We ran PBE+SOC on a sheet of GeSe (remark: doubtful) and found that its E_vac − E_VBM is 5.94 eV.
We ran PBEsol on ordered CdTe0.5Se0.5 (P4/mmm, No. 123) ((3+3) SL) and found that its calculated electronic band gap is 0.00 eV.
When a 2D sheet of HfS2 is calculated with HSE06@PBE, the calculated electronic band gap is 2.13 eV.
When NiPtFe2 (P4/mmm) (2 + 2 superlattice) is calculated with SevenNet-0 (machine-learned potential), the E_f is -0.10 eV atom⁻¹.
We ran revPBE on cristobalite-like GeSe2 (I-42d, No. 122) and found that its harmonic mean of the directional hole effective masses is 0.430 m0.
We ran PBE on Ga2NP (R3m, No. 160) and found that its electronic DOS in a window of about ±0.4 eV centered on the Fermi energy is 0.073 states/eV per atom.
We ran revPBE on awaruite (Ni3Fe) and found that its electronic DOS in a window of about ±0.4 eV centered on the Fermi energy is 0.820 states/eV per atom, its spin polarisation in the vicinity of the Fermi level is -59.55 % and its max. atomic spin moment m_s is 2.890 μ_B. Measurements on it find an ordered moment of 3 μB (for Fe, ordered alloy, approximate value, neutron scattering).
We ran PBEsol on KLiNb2O6 (R3, No. 146) and found that its average volume per atom is 12.4 Å3/atom.
We ran PBE on Mg2RbAgF6 (P4/mmm, No. 123) ((1+1) SL) and found that its electron effective mass is 0.63 m0.
We ran PET-OMat-S (machine-learned potential) on ordered Zr0.5Ti0.5Si (P2_1/m, No. 11) ((2+2) SL) and found that its average volume per atom is 16.4 Å3/atom.
When a sheet of InSbSeTe2 is calculated with r2SCAN (remark: doubtful), the E_vac − E_VBM is 5.61 eV.
When SrTl2 (P6_3/mmc, No. 194) is calculated with LAK, the electronic DOS in a window of about ±0.4 eV centered on the Fermi energy is 0.221 states/eV per atom.
When a sheet of WS2 (two layers, turned 180°, S over S) is calculated with LDA, the calculated electronic band gap is 1.71 eV.
We ran r2SCAN on SrNaIn2 (Fm-3m, No. 225) and found that its E_f is -0.33 eV atom⁻¹.
When WMoSeSTe2 (P3m1, No. 156) ((2+2) SL) is calculated with LDA (remark: doubtful: the gap is so narrow that the bands may be inverted), the electron effective mass is 0.96 m0.
We ran LDA on AgCuIn2S4 (I-4, No. 82) and found that its E_f is -0.55 eV atom⁻¹.
When MnFe2Ni (Pmmm, No. 47) is calculated with MS2, the magnetization M is 2.24 μ_B/atom.
When ZrScRu6C2 (P4/mmm, No. 123) ((2+2) SL) is calculated with PBE, the electronic DOS in a window of about ±0.4 eV centered on the Fermi energy is 0.462 states/eV per atom.
When zinc-blende AlAs (F-43m) is calculated with PET-MAD-S 1.6 (machine-learned potential), the Vickers hardness (empirical model) is 6.041 GPa, the isotropic aggregate V_P is 5.737 km s⁻¹, the isotropic aggregate V_S is 3.292 km s⁻¹ and the θ_D from the mean sound velocity is 383.3 K. In experiments on it, the Vickers hardness is 5 GPa (zincblende), the longitudinal speed of sound is 5.7 km/s (approximate, derived from GaAs/AlAs superlattice line frequencies with elastic model, along growth axis, Raman folded acoustic phonons) and the Debye temperature is 400 K (sphalerite).
We ran PBE on a sheet of MoTe2 (two layers, turned 180°, Te over Te) and found that its calculated electronic band gap is 1.07 eV.
We ran PW91 on fct PtFe and found that its electronic DOS in a window of about ±0.4 eV centered on the Fermi energy is 0.706 states/eV per atom, its spin polarisation in the vicinity of the Fermi level is -43.66 % and its max. atomic spin moment m_s is 3.115 μ_B. In the lab, PtFe (P4/mmm) shows an ordered moment of 2.8 μB (for Fe, by neutron diffraction, on a bulk sample).
We ran HSEsol on a 2D sheet of MoSSe (parallel bilayer, S-on-Se stacking) and found that its calculated smallest direct gap is 1.619 eV.
When NaInSe2 (I-42d, No. 122) is calculated with PET-OMat-S+D3(BJ) (machine-learned potential), the average volume per atom is 29.4 Å3/atom. Experimentally, NaInSe2 (R-3m) has a volume of 23.79 Å³/atom (diffraction).
When a 2D sheet of GaSe is calculated with LDA, the E_vac − E_VBM is 6.08 eV.